Simulation summary

HfPtCuIn [F-43m], (110) surface, 9.1 Å film | HSE06 | vacuum work function 4.29 eV
Sr₂CaPt₇Si₂ [C2/m], potassium incorporated on the strontium sublattice, on 1 of 6 sublattice sites | r²SCAN | substitutional energy 1.66 eV
NpAs₂ [P4/nmm], neutral vacancy on the neptunium sublattice, 24-atom supercell | HSE06 (remark: doubtful) | net spin magnetization integrated over the cell 20.5 μB
MgLaZnIn [F-43m] | SG4 | calculated E_LUMO − E_HOMO 0.000 eV
(010)-oriented Ca₂CdAsBi surface [Cmc2₁], t_film = 8.1 Å | r2SCAN+D3(BJ)-ATM | ionization potential 3.06 eV
Rb₂ZrCl₄Br₂ [I4/m] | HSE06 | calculated band gap 4.58 eV [experiment: Rb2ZrCl4Br2 (alloy, Fm-3m): optical gap 3.78 eV (optical band gap)]
(100)-oriented MgZn₃O₄ surface [C2/m], t_film = 11.0 Å | PBEsol | γ_surf 0.70 J m-2
CaLa₂ThN₄ [I4/mmm] | r²SCAN | unit cell dimension a 5.154 Å | c-axis lattice parameter 10.71 Å
In₆P₂As₃Sb [Pmm2] | PET-OMAD-S (machine-learned potential) | atomic volume 28.2 Å³ per atom
Cd4Zn2S3Te3 [Cm] | mBEEF | calculated band gap 0.69 eV
Ba2MgSeO6 [Fm-3m], (110) surface, 11.2 Å film | SevenNet-l3i5 (machine-learned potential) | γ_surf 0.97 J m-2
(100)-oriented Sr₃BiS₄ surface [I4/mmm], t_film = 12.0 Å | PBEsol | γ_surf 0.38 J m-2
Cd₂HgZn₃S₆ [P3m1], arsenic incorporated on the sulfur sublattice (next to 1 Hg and 3 Zn), on 1 of 18 sublattice sites | PBEsol | substitutional energy 2.06 eV
CsRbAuCl [R3m] | vdW-DF-cx | effective mass of electrons 0.43 m_e
MnRu2As [P4/mmm], neutral As-on-Ru antisite, 32-atom cell | PBEsol | average DOS within approximately ±0.4 eV of the Fermi level 0.665 states/eV per atom | spin polarisation in the vicinity of the Fermi level 33.79 % | net spin magnetization integrated over the cell 29.27 μB | maximum site-projected spin moment 3.271 μB
Mg2Co2Ge [P4/mbm], In substituting for Ge, 12.5% In | r2SCAN+rVV10 (remark: doubtful: the run may have ended in a false, metastable or unconverged electronic or spin state) | average DOS within approximately ±0.4 eV of the Fermi level 0.604 states/eV per atom | spin polarisation in the vicinity of the Fermi level -23.34 % | net spin magnetization integrated over the cell 14.36 μB | maximum site-projected spin moment 1.180 μB